At the WC level, hafnium monocarbide [P63mc, No. 186] shows a theoretical E_gap (HOMO-LUMO) of 0.000 eV.

According to DFT (PBEsol), Ge3Si [Cm, No. 8] has a theoretical width of the largest electronic gap close to EF of 0.292 eV and a theoretical E_gap (HOMO-LUMO) of 0.292 eV.

At the DFT (PBE) level, diamond cubic elemental silicon shows a volume per atom of 20.7 A^3/atom. When it is measured, the volume is 20.02 Å³/atom (298 K, diffraction).

According to PET-OMAD-S+D3(BJ) (machine-learned potential), SnHfS2Se2 [Pm, No. 6] has a lowest q = 0 optical phonon frequency ν_opt (minus sign if imaginary) of 53.08 1/cm.

According to PET-OMAD-S (machine-learned potential), Al6AsP2Sb3(010) surface [Cm, No. 8] (12.4 Å slab) has a surface energy per unit area of 0.62 J m-2.

At the r2SCAN meta-GGA level, AlCu2Ti(110) surface [P4mm, No. 99] (6.2 Å slab) shows an E_vac − EF of 4.42 eV.

According to PW91, a (010) film of ZrSiN2F2 (about 7 Å thick (on the ordered crystal's own axes), with Cl for the outermost F) has an IP of 5.93 eV.

At the r2SCAN meta-GGA level, ScInAlN3 [P3m1] shows a theoretical width of the largest electronic gap close to EF of 2.130 eV and a theoretical E_gap (HOMO-LUMO) of 2.130 eV.

According to DFT-LDA, a sheet of HfSSe has an E_vac − E_CBM of 5.44 eV.

At the DFT (PBEsol) level, CrMnTe2 [R3m] (remark: doubtful: it includes the strain energy of another functional's geometry) shows an E_form of 0.11 eV/atom.

At the r2SCAN+D3(BJ) level, an atomically thin sheet of indium sulphide [R-3m, No. 166] (layer number N = 1) shows an E_vac − E_CBM of 5.75 eV.

At the MACE-MPA-0+D3(BJ) (machine-learned potential) level, the Se_I defect in HgCdBr2I2 [P-4m2, No. 115] (1/8 substitution) shows a substitution energy E_sub of 1.52 eV.

At the DFT (PBEsol) level, RuMoWTa [F-43m, No. 216] shows a D(E) averaged from about 0.4 eV below to about 0.4 eV above EF of 0.756 states/eV per atom.

At the DFT (PBE) level, LiGe [I41/a, No. 88] shows an E_form of -0.28 eV/atom.

According to DFT-LDA, Al6As4SbP [C222, No. 21] has a hole conductivity effective mass (directional harmonic mean) of 0.257 m0, a Voigt–Reuss–Hill shear modulus of 41.63 GPa, a Young's modulus (Voigt–Reuss–Hill average) of 104.9 GPa, a Γ-point frequency of the computational cell's topmost phonon branch of 419.8 1/cm, an Al3As2Sb–Al3As2P mixing energy (I-4m2 endmembers as reference) of 3.184 meV/atom and a Poisson's ratio from the Hill-averaged bulk and shear moduli of 0.260.

According to PET-OMAD-S (machine-learned potential), TiZrN2(11-20) surface [R-3m, No. 166] (9.3 Å slab) has a surface energy per unit area of 2.81 J m-2.